[DFT-PBEsol] SnSiO4 (Cmmm, no. 65), biaxial ε∥ = +1.5%, (010) plane: V/N = 10.2 Å³ per atom
[DFT (r2SCAN)] NiFe2 (Fm-3m): calculated band-gap energy = 0.00 eV
[DFT-PBEsol] SrAl2HfO6 (P4/mmm, no. 123): calculated band-gap energy = 2.06 eV
[EDIP (force field)] 2H-Si: V/N = 20.0 Å³ per atom; vs experimental value: Si (Fd-3m): volume 20.02 Å³/atom (298 K, diffraction)
[DFT-PBEsol] ζ-Nb2O5: average electron effective mass = 1.20 m₀; vs experimental value: Nb2O5 (phase not stated): electron mass 3 m_e (density-of-states)
[HSE06@PBE] Mg3CdZn2Se6 (P3m1, no. 156), shear strain of +2.25% between the [1-100] and [0001] directions: calculated direct gap Eg,dir = 2.049 eV
[PET-MAD-S 1.6 (machine-learned potential)] NaCuAs (P63/mmc, no. 194): Hill-averaged shear modulus GH = 17.25 GPa, VRH Young's modulus = 45.97 GPa, elastic tensor component C11 = 114.7 GPa, elastic tensor component C12 = 84.84 GPa, elastic tensor component C13 = 13.10 GPa, elastic tensor component C33 = 44.51 GPa
[DFT-PBE] Nb6PtPd (P4/mmm, no. 123), biaxial ε∥ = +1%, (110) plane: lattice parameter along the a axis = 4.493 angstrom, lattice parameter c = 6.921 angstrom, mass per unit volume = 10.21 g/cm³, average nearest-neighbour interatomic distance = 2.835 angstrom, minimum distance from Nb to its nearest neighbors = 2.834 angstrom, d_max from Nb to its first coordination shell = 3.465 angstrom
[DFT (r2SCAN)] MgCdZn2S4 (Amm2, no. 38), biaxial ε∥ = +1.2%, (010) plane: calculated band-gap energy = 2.38 eV
[SevenNet-l3i5 (machine-learned potential)] CeHf3Si4 (Pm, no. 6), ε = +1% along [100], all other strain components zero: strain energy per atom = 1.257 meV per atom, applied uniaxial stress (σ > 0 for tension) = 2.157 GPa
[HSE06@PBE] Si2CN4 (Aea2, no. 41), +2.4% (001) biaxial strain, out-of-plane dimension fixed: calculated direct gap Eg,dir = 5.793 eV
[DFT-PBEsol] B2PN (P-4m2, no. 115): lowest optical-branch frequency at the BZ center (negative for an imaginary mode) = 401.6 cm⁻¹
[DFT-PBE] Sn3S2Te (P-3m1, no. 164): mass per unit volume = 5.532 g/cm³, average nearest-neighbour interatomic distance = 2.980 angstrom, lattice parameter along the a axis = 4.270 angstrom, lattice parameter c = 10.41 angstrom, ⟨d⟩ from the Sn site to its 6 NNs = 3.018 angstrom
[PBE+D3(BJ)] Mo3WS8 (Imm2, no. 44), +0.5% [100] uniaxial strain: lattice parameter along the a axis = 3.166 angstrom, cell length b = 24.15 angstrom, lattice parameter c = 5.450 angstrom, mass per unit volume = 5.805 g/cm³, average nearest-neighbour interatomic distance = 2.399 angstrom, minimum distance from W to its nearest neighbors = 2.398 angstrom
[rVV10] GeBi4Te7 (P-3m1) (remark: without LO-TO splitting): highest-frequency Γ mode without LO–TO splitting = 138 cm⁻¹
[CHGNet 0.3.0 (machine-learned potential)] NbN (I41md, no. 109): elastic tensor component C44 = 61.68 GPa, isotropic Poisson ratio (VRH) = 0.416, longitudinal wave velocity of the polycrystalline aggregate = 8.258 km s⁻¹, speed of sound (shear waves, polycrystal) = 3.130 km s⁻¹, Debye temperature (elastic) = 474.3 K; vs experimental value: NbN (hexagonal epsilon-NbN, P63/mmc): Poisson's ratio 0.272 (ceramic, 300 K, ultrasonic interferometry), longitudinal speed of sound 8.77 km/s (ceramic, 300 K, ultrasonic interferometry), transverse speed of sound 4.91 km/s (ceramic, 300 K, ultrasonic interferometry), Debye temperature 738 K (ceramic, 300 K, from elastic constants, ultrasonic interferometry)
[TASK] rutile TiO2 (P42/mnm), at 12 GPa: reciprocal of the direction-averaged inverse hole effective mass = 2.668 m₀; vs experimental value: TiO2 (anatase, I41/amd) at ambient pressure: hole mass 0.8 m_e (298 K)
[PBEsol+D3] LiInO2 (P4/mmm, no. 123): calculated band-gap energy = 0.00 eV; vs experimental value: LiInO2 (I41/amd): optical gap 4.0 eV (from a Tauc plot, at an unstated temperature, by diffuse reflectance, on a powder)
[MACE-MPA-0+D3(BJ) (machine-learned potential)] hexagonal Li3P (P63/mmc), -0.5% biaxial strain in the (11-20) plane: strain energy per atom = 0.240 meV per atom, ⟨σ∥⟩ (tension positive) = -0.588 GPa
[hybrid DFT (HSE06)] zinc-blende GaAs (F-43m, no. 216): calculated band-gap energy = 0.74 eV; vs experimental value: band gap 1.42 eV (sphalerite, 298 K)
[GW (G0W0@PBE)] SnPt2S6 (P-31m), -1% biaxial strain in the (0001) plane: calculated band-gap energy = 1.78 eV
[WC] RbCdBr3 (P63/mmc, no. 194) (remark: doubtful: it includes the strain energy of another functional's geometry): ΔEf = -1.34 eV per atom; vs experimental value: RbCdBr3 (Pnma): formation enthalpy -727 kJ/mol (by solution calorimetry)
[DFT (r2SCAN)] PbO, sheet, -2.4% uniaxial strain in its plane, at right angles to a shortest lattice vector: lattice parameter along the a axis = 4.753 angstrom, cell length b = 5.518 angstrom, average nearest-neighbour interatomic distance = 2.222 angstrom, separation of the outermost nuclei along the surface normal = 2.727 angstrom, minimum distance from Pb to its nearest neighbors = 2.222 angstrom, d_max from Pb to its first coordination shell = 2.482 angstrom
[WC] fluorite-type LuH2 (Fm-3m, no. 225): density of states N(E) averaged over approximately EF ± 0.2 eV = 0.193 states/eV per atom, avg. Fermi velocity vF = 7.155 10⁵ m/s
[PET-MAD-S 1.6 (machine-learned potential)] WMoGe2Si2 (P4mm, no. 99): V/N = 14.1 Å³ per atom
[DFT-PBE] TaNbRe2 (P2/m): lattice parameter along the a axis = 2.783 angstrom, cell length b = 4.486 angstrom, lattice parameter c = 5.302 angstrom, mass per unit volume = 16.44 g/cm³, average nearest-neighbour interatomic distance = 2.752 angstrom, conventional unit cell angle β = 99.50 degrees
[PET-OMat-S (machine-learned potential)] MoMnAl (I4mm): lowest optical-branch frequency at the BZ center (negative for an imaginary mode) = 242.0 cm⁻¹
[DFT-PBE] Mn2Fe5Ni (Amm2, no. 38): density of states N(E) averaged over approximately EF ± 0.2 eV = 1.541 states/eV per atom, near-EF spin polarization = 1.94 %, highest spin magnetic moment among all atomic sites = 2.117 Bohr magnetons
[DFT (r2SCAN)] BaMnSn2 (I4/mmm, no. 139): density of states N(E) averaged over approximately EF ± 0.2 eV = 0.706 states/eV per atom, highest spin magnetic moment among all atomic sites = 3.850 Bohr magnetons
[LDA (VWN)] TaPtSe4 (P2/m, no. 10): density of states N(E) averaged over approximately EF ± 0.2 eV = 0.546 states/eV per atom
[rev-vdW-DF2] HfO2 (P42/nmc), +3% biaxial strain in the (001) plane: average electron effective mass = 0.74 m₀
[HSE06@PBE] Ga4AlN5 (Cm, no. 8): calculated direct gap Eg,dir = 3.197 eV; vs experimental value: Al0.2Ga0.8N (alloy, wurtzite, P63mc): band gap 3.88 eV (film, 295 K, optical transmission)